Calculated properties

Task: estimate the r²SCAN result for Y4ZrCu5 (P4/mmm).
Answer: local magnetic moment on Zr 0.25 μ_B

Q: What does r2SCAN+rVV10 shifted to the HSE06 gap give for C$_{12}$H$_{20}$Si$_{2}$ (C222$_{1}$)?
A: The zero-frequency electronic refractive index is 1.69, the high-frequency relative permittivity is 2.86, the refractive index at a wavelength of 589 nm is 1.72, the long-wavelength refractive-index anisotropy is 0.196, the birefringence at 589 nm is 0.215 and the V$_{d}$ is 38.

Task: estimate the r²SCAN result for Ca$_{3}$Ni$_{2}$Ga$_{9}$ (Immm).
Answer: ε′(633 nm) -3.3 and imaginary part of the dielectric function at 633 nm 22

Task: estimate the r²SCAN result for FePt$_{2}$Zn (Pmmm).
Answer: volume per atom 14 A^3/atom

Q: What does r²SCAN give for antiperovskite Sc$_{3}$InC?
A: The ε$_{2}$^inter(3 eV) is 16 and the ε$_{2}$^inter(5 eV) is 9.9.

Q: What does r2SCAN+rVV10 give for Zn$_{2}$(TeO$_{3}$)Cl$_{2}$ (Pccn)?
A: The effective electron mass in the b direction is 4.1 m_0, the electron effective mass along c is 6.1 m_0 and the electron m* (∥ a) is 11 m_0.

Q: What does r²SCAN give for ScMgZn$_{10}$ (Pmmm)?
A: The ε′(633 nm) is -0.64 and the imaginary part of the dielectric function at 633 nm is 27.

Q: What does r²SCAN give for Hf$_{2}$Pd$_{9}$Sb (P4/mmm)?
A: The ε′(633 nm) is 15 and the imaginary part of the dielectric function at 633 nm is 32.

Q: What does r2SCAN+rVV10 give for CsHg$_{2}$AlSe$_{4}$ (I222)?
A: The DOS-weighted average of E − E$_{VBM}$ over occupied Se 4p states is -1.56 eV.

Task: estimate the r2SCAN shifted to the HSE06 gap result for osmium disilicide (OsSi$_{2}$) (Cmce).
Answer: refractive index for 589 nm light polarised parallel to the a-axis 4.46, refractive index at 589 nm for light polarized along b 4.55 and index of refraction along c at a wavelength of 589 nm 4.51

Q: What does r2SCAN+rVV10 give for ordered Rb$_{0.5}$K$_{0.5}$Cl$_{3}$ (P2/m)?
A: The energy separation ΔE to the next valence band is 0.00 eV.

Q: What does r2SCAN+rVV10 give for AgIO2F2 (Cmcm)?
A: The average net Bader charge per Ag atom is 0.82 e, the average net Bader charge per I atom is 2.82 e, the average net Bader charge per O atom is -1.11 e and the average net Bader charge per F atom is -0.71 e.

Q: What does r2SCAN+rVV10 give for Ba$_{3}$Ga$_{2}$Bi$_{4}$ (C2/c)?
A: The conduction-band density-of-states effective mass is 0.53 m_0, the effective DOS N$_{c}$ (T = 300 K) is 9.7e+18 cm⁻³, the splitting between the lowest and second-lowest conduction bands is 0.02 eV, the effective mass of holes is 0.20 m_0, the density of states effective mass of holes is 0.27 m_0 and the effective density of states in the valence band at room temperature is 3.5e+18 cm⁻³.

Task: estimate the r²SCAN result for Sc$_{4}$CoPt$_{2}$ (R$\bar{3}$m).
Answer: single-crystal elastic constant C11 173 GPa, single-crystal elastic constant C12 78.6 GPa, single-crystal elastic constant C13 84.0 GPa, single-crystal elastic constant C33 157 GPa, single-crystal elastic constant C44 59.0 GPa and single-crystal elastic constant C14 13.6 GPa

Q: What does HSE give for MgGa$_{2}$Se$_{2}$S$_{2}$ (R$\bar{3}$m)?
A: The calculated minimum direct band gap is 2.38 eV and the calculated band gap in the presence of spin-orbit coupling is 2.34 eV.

Q: What does r²SCAN give for Ta2Si (Pnma)?
A: The ε$_{2}$^inter(3 eV) is 17 and the ε$_{2}$^inter(5 eV) is 13.

Q: What does r2SCAN+rVV10 give for C$_{8}$H$_{10}$ClNO$_{3}$ (P$\bar{1}$)?
A: The single-crystal elastic constant C44 is 26.5 GPa, the single-crystal elastic constant C55 is 3.5 GPa, the single-crystal elastic constant C66 is 6.0 GPa, the single-crystal elastic constant C14 is 1.3 GPa, the single-crystal elastic constant C15 is -1.7 GPa and the single-crystal elastic constant C16 is -1.4 GPa.

Q: What does r2SCAN+rVV10 give for RbLiPa$_{2}$Te$_{5}$ (I4/mcm)?
A: The local magnetic moment on Pa is 0.96 μ_B.

Q: What does HSE give for MgGaAlS$_{4}$ (Imma)?
A: The calculated minimum direct band gap is 1.89 eV and the calculated band gap in the presence of spin-orbit coupling is 1.89 eV.

Task: estimate the r2SCAN+rVV10 result for rhombohedral CeNa₂Cl₆ (R3̄).
Answer: ab-plane hole mass 7.3 m_0 and m$_{h}$* (∥ c) 3.9 m_0

Task: estimate the r²SCAN result for bismuth copper selenium oxide (BiCuOSe) (P4/nmm).
Answer: conduction-band density-of-states effective mass 0.55 m_0, effective DOS N$_{c}$ (T = 300 K) 1e+19 cm⁻³, splitting between the lowest and second-lowest conduction bands 0.08 eV, effective mass of holes 0.93 m_0, density of states effective mass of holes 3.7 m_0 and effective density of states in the valence band at room temperature 1.8e+20 cm⁻³
In experiments on BiCuOSe (P4/nmm), the hole mass is 0.6 m_e (powder).

Q: What does r2SCAN+rVV10 shifted to the HSE06 gap give for La2SiCl2 (P-3m1)?
A: The zero-frequency electronic refractive index is 3.29, the high-frequency relative permittivity is 10.8, the refractive index at a wavelength of 589 nm is 2.55, the long-wavelength refractive-index anisotropy is 0.620, the birefringence at 589 nm is 1.432 and the threshold energy for direct absorption of 1 per micrometer is 0.90 eV.

Q: What does r²SCAN give for Ag$_{8}$Zn$_{4}$Ga (C2/m)?
A: The number of electrons in occupied 4d states per Ag atom is 9.9, the occupied Ag 4d band centre relative to E$_{F}$ is -5.19 eV, the number of electrons in occupied 3d states per Zn atom is 10, the occupied Zn 3d band centre relative to E$_{F}$ is -7.77 eV, the number of electrons in occupied 4s states per Ga atom is 1.5 and the occupied Ga 4s band centre relative to E$_{F}$ is -6.52 eV.

Q: What does r2SCAN+rVV10 give for La$_{6}$In$_{2}$NF (Fm$\bar{3}$m)?
A: The number of electrons in occupied 5d states per La atom is 2.0, the occupied La 5d band centre relative to E$_{F}$ is -1.67 eV, the number of electrons in occupied 4f states per La atom is 0.1, the occupied La 4f band centre relative to E$_{F}$ is -1.92 eV, the number of electrons in occupied 5s states per In atom is 1.2 and the occupied In 5s band centre relative to E$_{F}$ is -5.37 eV.